Computed values

r2SCAN+U gives FeGa2F9 (space group P-3m1) (remark: the magnetic order is undecided) a largest atomic magnetic moment of 4.12 μB, a magnetization of 0.00 T and an energy of the lowest non-ferromagnetic order relative to the ferromagnetic state of -6 meV per magnetic atom. r²SCAN gives LiCr2O4 (space group P2/m) a largest atomic magnetic moment of 2.17 μB, a magnetization of 0.94 T, a magnitude of the spin polarisation of the Fermi-level density of states of 100 % and an energy of the lowest non-ferromagnetic order relative to the ferromagnetic state of 10 meV per magnetic atom. r²SCAN predicts that SrOs2O6 (space group P-31m) has a largest atomic magnetic moment of 1.19 μB, a magnetization of 0.00 T and an energy of the lowest non-ferromagnetic order relative to the ferromagnetic state of -328 meV per magnetic atom. r2SCAN+U gives Tl2MnVCl6 (space group R-3) a largest atomic magnetic moment of 4.49 μB, a magnetization of 0.37 T and an energy of the lowest non-ferromagnetic order relative to the ferromagnetic state of 2 meV per magnetic atom. r2SCAN+U gives LiMnGaF7 (space group C2) a largest atomic magnetic moment of 3.23 μB, a magnetization of 0.00 T and an energy of the lowest non-ferromagnetic order relative to the ferromagnetic state of -1 meV per magnetic atom. r2SCAN+U+rVV10 predicts that Fe5Cl12 (space group P2/m) has a largest atomic magnetic moment of 4.05 μB, a magnetization of 0.00 T and an energy of the lowest non-ferromagnetic order relative to the ferromagnetic state of -2 meV per magnetic atom. r2SCAN+U predicts that CoO (cobalt(II) oxide) (space group P4_2/mnm) has a largest atomic magnetic moment of 2.45 μB, a magnetization of 0.00 T and an energy of the lowest non-ferromagnetic order relative to the ferromagnetic state of -54 meV per magnetic atom. Experimentally, CoO (Fm-3m) has an ordered moment of 3.864 μB (for Co, 100 K, neutron powder diffraction). GGA-PBE predicts that TiCoGe (space group P-62m) has a largest atomic magnetic moment of 0.60 μB, a magnetization of 0.00 T, a magnitude of the spin polarisation of the Fermi-level density of states of 0.0 % and an energy of the lowest non-ferromagnetic order relative to the ferromagnetic state of -9 meV per magnetic atom.